First-principles data

Crystal, Space group, Case, Theory, Remark, Result, experiment
BaSr3SnGe3, "Pmm2, No. 25", -, hybrid DFT (HSE06), -, theoretical band gap 0.0 eV, -
Mn5NiSn2N2, "I4/mmm, No. 139", -, DFT (r2SCAN), -, ρ 7.405 g/cm³; average nearest-neighbour interatomic distance 2.192 Å; lattice parameter a 5.749 Å; c-axis lattice parameter 8.126 Å; average distance from Mn to its 2 nearest neighbors 2.041 Å; average distance from Ni to its 2 nearest neighbors 1.991 Å, -
Ta5Nb3AlGaGe2, "P1, No. 1", -, hybrid DFT (HSE06), -, V/N 17 Å³ per atom, -
Rb2HSeI, P21/m, -, DFT-PBEsol, -, conduction-band effective mass 0.33 m₀, -
Sn3GeC2Pb2, R3m, -, DFT-PBEsol, doubtful: the cell and its end members may not have kept one structure, ΔE_mix vs. R3m Sn3Ge3Pb2 and R3m Sn3C3Pb2 119.6 meV/atom, -
Hf2TaNb5S12, "P1, No. 1", -, TPSS, doubtful: it includes the strain energy of another functional's geometry, heat of formation -1.1 eV atom⁻¹, -
RhGeO4, Cmmm, "+2% uniaxial strain along [010], other dimensions held", MACE-MPA-0 (machine-learned potential), without LO-TO splitting, ω_max(Γ) 645 cm^-1, -
zinc-blende BeS, -, -1.5% biaxial (111) strain at constant perpendicular cell length, QSGW, -, theoretical band gap 4.9 eV, unstrained BeS (F-43m): band gap = 5.5 eV
Ag3Sb11, "Cm, No. 8", -, PET-OMat-S (machine-learned potential), without LO-TO splitting, ω_max(Γ) 177 cm^-1, -
Sc2PN, "P4/mmm, No. 123", -, DFT-PBEsol, doubtful: the cell and its end members may not have kept one structure, ΔE_mix vs. Fm-3m ScN and Fm-3m ScP 407.5 meV/atom, -
MnFe2Ni3, "P2/m, No. 10", -, DFT-PBEsol, -, lattice parameter a 4.317 Å; length of lattice vector b 2.461 Å; c-axis lattice parameter 6.075 Å; ρ 8.816 g/cm³; average nearest-neighbour interatomic distance 2.449 Å; lattice parameter β (conventional cell) 90.67 °, -
Ti2Pd2GeSi, "R3m, No. 160", -, DFT-PBEsol, -, mh* (harmonic average over directions) 0.877 m₀; Hill-averaged shear modulus GH 58.66 GPa; Hill Young's modulus EH 156.2 GPa; elastic stiffness coefficient c11 247.8 GPa; elastic stiffness coefficient c12 115.3 GPa, -
Sc2C3N6, C2/m, -, DFT-PBEsol, without LO-TO splitting, ω_max(Γ) 2081 cm^-1, -
L12 Fe3Ga, -, +2% biaxial (001) strain at constant perpendicular cell length, hybrid DFT (HSE06), without LO-TO splitting, ω_max(Γ) 277 cm^-1, -
Sr2CaAl, "P4mm, No. 99", -, PBEsol+D3(BJ), -, electronic DOS in a window of about ±0.2 eV centered on the Fermi energy 1.029 states/eV per atom, -
BaMg2Ge2, "Fmmm, No. 69", -, DFT-PBEsol, -, V/N 24 Å³ per atom, BaMg2Ge2 (I4/mmm): volume = 24.71 Å³/atom (diffraction)
Cd2HgZnTe4, "Cm, No. 8", -, hybrid DFT (HSE06), -, theoretical band gap 1.1 eV, -
IrCo4, "R-3m, No. 166", -, DFT (LDA), -, electronic DOS in a window of about ±0.2 eV centered on the Fermi energy 1.466 states/eV per atom; near-EF spin polarization -33.05 %; max. atomic spin moment ms 1.633 μ_B, -
Mg4HfSnO8, F-43m, -, BLYP, -, V/N 12 Å³ per atom, -
Zn4Se2STe, Pm, -, r2SCAN+rVV10, -, V/N 23 Å³ per atom, -
LaBiO2Se, "P21/m, No. 11", "ε_[001] = +3%, uniaxial", DFT (r2SCAN), -, lattice parameter a 6.830 Å; length of lattice vector b 4.060 Å; c-axis lattice parameter 8.116 Å; ρ 7.111 g/cm³; average nearest-neighbour interatomic distance 2.488 Å; minimum first-shell coordination distance d_min of La 2.400 Å, -
GaSb3Se4Te2, "R3m, No. 160", ε_biax = +0.8% in the (0001) plane, r2SCAN+rVV10, -, lattice parameter a 4.073 Å; c-axis lattice parameter 57.69 Å; ρ 6.048 g/cm³; average nearest-neighbour interatomic distance 2.813 Å; minimum first-shell coordination distance d_min of Se 2.612 Å; distance from Se to its farthest first-shell neighbor 2.802 Å, -
ordered Hf0.8Zr0.2, "I4/m, No. 87", keeping the Sc4Zr lattice, DFT (r2SCAN), -, average nearest-neighbour interatomic distance 3.213 Å; average Hf-site bond length (12 nearest neighbors) 3.253 Å, -
As4Se3, "R-3m, No. 166", at p = 3 GPa, MACE-MPA-0+D3(BJ) (machine-learned potential), -, lowest q = 0 optical phonon frequency ν_opt (minus sign if imaginary) 57.93 cm^-1, -
CsKAuP, "P21/m, No. 11", -, PET-OMat-S (machine-learned potential), -, elastic Debye temperature θD 90.40 K, -
ordered Cd0.5Zn0.5S, "R3m, No. 160", "ε_[0001] = -2.4%, uniaxial", Stillinger-Weber (force field), -, "ΔE vs. the undeformed cell 4.755 meV/atom; σ (uniaxial, tension positive) -2.924 GPa", -
ScYN2, Pmmn, -, PET-OMat-S (machine-learned potential), -, "Hill-averaged shear modulus GH 127.6 GPa; Hill Young's modulus EH 306.4 GPa; ν (Hill average) 0.201; vL (polycrystal) 8.167 km/s; speed of sound (shear waves, polycrystal) 4.997 km/s; elastic Debye temperature θD 695.8 K", -
ScTiPt2, "P4/mmm, No. 123", -, rev-vdW-DF2+SOC, -, electronic DOS in a window of about ±0.2 eV centered on the Fermi energy 0.944 states/eV per atom, -
Nb2PtAl3, Cmmm, +1% biaxial strain in the (001) plane, DFT (r2SCAN), -, electronic DOS in a window of about ±0.2 eV centered on the Fermi energy 0.372 states/eV per atom; ΔE vs. the undeformed cell 2.478 meV/atom; mean in-plane stress σ∥ (positive = tensile) 2.193 GPa, -
Mg3NiO4, "Pm-3m, No. 221", "ε_[110] = +3%, uniaxial", DD-RSH-CAM, -, theoretical band gap 6.1 eV, -
Sr2ZrTiO6, "C2/m, No. 12", -, r2SCAN+D3(BJ)-ATM, doubtful, mh* (harmonic average over directions) 1.968 m₀, -
PbSnO3, "R-3, No. 148", -, DFT (r2SCAN), -, lowest q = 0 optical phonon frequency ν_opt (minus sign if imaginary) 85.98 cm^-1; mean electronic dielectric constant ε∞ 4.204; polarization-averaged long-wavelength refractive index 2.050; birefringence Δn (ne − no) -0.097, -